Computed values

- TiHfGeSi3 in C2, -1.2% biaxial strain in the (001) plane: PET-MAD-S 1.6 (machine-learned potential) energy difference ΔE with respect to the unstrained lattice 3.575 meV/atom, avg. in-plane stress (+ = tension) -3.192 GPa
- SnGe9 in Imm2: RPBE mean atomic volume 25.8 A^3/atom
- FeMn3Sb4 in P2/m: RPBE magnetization M 1.41 Bohr magnetons per atom
- TiScLa2O6 in Pm: WC (remark: doubtful: it includes the strain energy of another functional's geometry) ΔEf -3.45 eV/atom
- HgPb3STe3 in P3m1: PET-OMat-S (machine-learned potential) bulk modulus K 21 GPa
- CdCl2 in R-3m: rev-vdW-DF2 lowest q = 0 optical phonon frequency ν_opt (minus sign if imaginary) 127.5 cm⁻¹
- AlBO3 in R-3c, on the lattice of GaBO3: DFT (PBEsol) bulk modulus K 150 GPa [observed: unstrained AlBO3 (R-3c): bulk modulus 207.2 GPa (synchrotron powder XRD in a diamond anvil cell at room temperature)]
- IrCoRu2Si8 in R3m: DFT (PBE) (remark: doubtful: it includes the strain energy of another functional's geometry) ΔEf -0.35 eV/atom
- HfSiO4 in Cmmm: DFT (PBEsol) unit-cell edge length a 6.329 Å, b-axis length 6.501 Å, unit cell dimension c 2.945 Å, ρ 7.414 g/cc, average nearest-neighbour interatomic distance 1.848 Å [observed: HfSiO4 (hafnon, zircon type, I41/amd): density 7 g/cm³]
- Al3ScO6 in P-3m1, at 4 GPa: rigid-ion Morse (force field) mean atomic volume 9.4 A^3/atom
- AlCoBi2O6 in R3: DFT (PBEsol) ΔEf -1.66 eV/atom
- rutile PdF2 in P42/mnm: DFT (PBE) (remark: doubtful) average nearest-neighbour interatomic distance 2.103 Å